DFT-HSE06 predicts that tetragonal PdTa (P4/nmm) (ε_[100] = +0.8%, uniaxial) has a density of states N(E) averaged over approximately EF ± 0.2 eV of 0.362 states/eV per atom, an average vF of 6.034 10⁵ m/s, a strain energy of 0.538 meV per atom and a σ (uniaxial, tension positive) of 1.248 GPa.
optB86b-vdW predicts that tetragonal InCu5Te (P4/mmm) (fixed Ni5InTe cell) has a density of states N(E) averaged over approximately EF ± 0.2 eV of 0.263 states/eV per atom.
BEEF-vdW predicts that tetragonal CuPtTi4 (P4/mmm) (fixed Ti4PtAg cell) has a density of states N(E) averaged over approximately EF ± 0.2 eV of 0.753 states/eV per atom.
DFT (LDA) gives hexagonal Mg5Au (P-62m) a density of states N(E) averaged over approximately EF ± 0.2 eV of 0.270 states/eV per atom.
DFT-HSE06 predicts that tetragonal AuLaN (P4/nmm) has a density of states N(E) averaged over approximately EF ± 0.2 eV of 0.204 states/eV per atom, a G_VRH of 58.14 GPa, an E_Hill of 149.2 GPa, an elastic constant C11 of 193.7 GPa, an elastic constant C12 of 88.06 GPa and an elastic constant C13 of 68.22 GPa.
BEEF-vdW gives orthorhombic NbW3C4 (Amm2) a density of states N(E) averaged over approximately EF ± 0.2 eV of 0.414 states/eV per atom.
DFT (LDA) predicts that orthorhombic VRuHfN3 (Imm2) has a density of states N(E) averaged over approximately EF ± 0.2 eV of 0.430 states/eV per atom.
vdW-DF2 gives orthorhombic W2Nb2C3 (Imm2) a density of states N(E) averaged over approximately EF ± 0.2 eV of 0.446 states/eV per atom.
DFT (LDA) gives cubic SnPt6Sb (Fm-3m) a density of states N(E) averaged over approximately EF ± 0.2 eV of 0.516 states/eV per atom.
DFT-r2SCAN gives monoclinic Cd2Sn2STe2Se (Pm) a density of states N(E) averaged over approximately EF ± 0.2 eV of 0.150 states/eV per atom.
TM predicts that TaS2 (R-3m) has a density of states N(E) averaged over approximately EF ± 0.2 eV of 0.537 states/eV per atom and an average vF of 4.969 10⁵ m/s.
DFT-HSE06 predicts that trigonal Al2Ga2N3P (P3m1) (ε_[1-100] = +0.8%, uniaxial) has a density of states N(E) averaged over approximately EF ± 0.2 eV of 0.032 states/eV per atom.
DFT (LDA) gives RuAg (Pmma) a density of states N(E) averaged over approximately EF ± 0.2 eV of 1.062 states/eV per atom and an average vF of 2.929 10⁵ m/s.
DFT-r2SCAN gives NiAs-type IrSb a density of states N(E) averaged over approximately EF ± 0.2 eV of 0.451 states/eV per atom and an average vF of 7.808 10⁵ m/s.
HSE12s gives rhombohedral CrY2N (R-3m) (+1.5% (0001) biaxial strain) a density of states N(E) averaged over approximately EF ± 0.2 eV of 0.327 states/eV per atom, a spin polarisation near the Fermi level of 14.74 %, a largest on-site spin moment of 4.488 μB, a strain energy of 5.409 meV per atom and an average in-plane stress (σxx + σyy)/2 (tensile > 0) of 2.819 GPa.
optB86b-vdW gives orthorhombic WTaB (Cmcm) a density of states N(E) averaged over approximately EF ± 0.2 eV of 0.307 states/eV per atom.
HSE12s predicts that rutile RuO2 (ε_[100] = +1%, uniaxial) has a density of states N(E) averaged over approximately EF ± 0.2 eV of 0.128 states/eV per atom, a strain energy of 0.497 meV per atom and a σ (uniaxial, tension positive) of 1.589 GPa.
DFT-HSE06 predicts that rhombohedral SnSc2C (R-3m) has a density of states N(E) averaged over approximately EF ± 0.2 eV of 0.287 states/eV per atom and an average vF of 6.337 10⁵ m/s.
WC gives cubic ZrLu3 (Pm-3m) a density of states N(E) averaged over approximately EF ± 0.2 eV of 1.442 states/eV per atom.
rMS-RPBEl gives CeZn2GaAl (Imm2) a density of states N(E) averaged over approximately EF ± 0.2 eV of 1.252 states/eV per atom, a spin polarisation near the Fermi level of 78.46 % and a largest on-site spin moment of 0.731 μB.
r2SCAN+SOC predicts that L12 FePt3 (Pm-3m) (-1.5% uniaxial strain along [110]) (remark: not the ground state) has a density of states N(E) averaged over approximately EF ± 0.2 eV of 0.753 states/eV per atom, a largest on-site spin moment of 3.494 μB and a maximum absolute local orbital moment of 0.074 μB. Experimentally, unstrained FePt3 (Pm-3m) has an ordered moment of 3.3 μB (for Fe, neutron diffraction).
DFT-r2SCAN predicts that LaYAl2In2 (P-3m1) has a density of states N(E) averaged over approximately EF ± 0.2 eV of 0.474 states/eV per atom, a G_VRH of 44.92 GPa, an E_Hill of 109.7 GPa, an elastic constant C11 of 140.7 GPa, an elastic constant C12 of 37.94 GPa and an elastic constant C13 of 48.01 GPa.
DFT-r2SCAN gives FeB2 (P6/mmm) (on the lattice of MoB2) a density of states N(E) averaged over approximately EF ± 0.2 eV of 0.341 states/eV per atom, an average vF of 4.445 10⁵ m/s, a spin polarisation near the Fermi level of -59.13 % and a largest on-site spin moment of 3.224 μB.
DFT-r2SCAN gives cubic Ni4LuGe (F-43m) a density of states N(E) averaged over approximately EF ± 0.2 eV of 0.786 states/eV per atom, a free-carrier plasma energy averaged over all directions of 3.253 eV and a mean ρ0 × λ over crystal directions of 14.31 10⁻¹⁶ Ω m².
LAK predicts that cubic RuV2Ti (F-43m) (pressurized to 3 GPa) has a density of states N(E) averaged over approximately EF ± 0.2 eV of 1.220 states/eV per atom and an average vF of 3.473 10⁵ m/s.
DFT-r2SCAN predicts that rhombohedral Al2MgSr (R3m) has a density of states N(E) averaged over approximately EF ± 0.2 eV of 0.596 states/eV per atom, an average vF of 4.887 10⁵ m/s, a free-carrier plasma energy averaged over all directions of 4.088 eV, a ħω_p,ab of 3.989 eV, a mean ρ0 × λ over crystal directions of 16.19 10⁻¹⁶ Ω m² and a basal-plane ρλ of 16.81 10⁻¹⁶ Ω m².
DFT-HSE06 gives B2 AuMg (Pm-3m) (+2.25% biaxial strain in the (001) plane) a density of states N(E) averaged over approximately EF ± 0.2 eV of 0.250 states/eV per atom and an average vF of 15.35 10⁵ m/s.
r2SCAN+SOC gives tetragonal CdZr2 (I4/mmm) a density of states N(E) averaged over approximately EF ± 0.2 eV of 0.866 states/eV per atom and an average vF of 3.352 10⁵ m/s.
WC gives hexagonal SiGe (P6_3/mmc) a density of states N(E) averaged over approximately EF ± 0.2 eV of 0.344 states/eV per atom and an average vF of 11.68 10⁵ m/s.
optPBE-vdW gives LaGa6 (P4/mmm) a density of states N(E) averaged over approximately EF ± 0.2 eV of 0.246 states/eV per atom.
MS-B86bl gives TiRu6Rh (Fm-3m) a density of states N(E) averaged over approximately EF ± 0.2 eV of 0.963 states/eV per atom.
TM predicts that tetragonal AlMnW (I4mm) (fixed CrMnAl cell) has a density of states N(E) averaged over approximately EF ± 0.2 eV of 0.416 states/eV per atom and an average vF of 3.710 10⁵ m/s.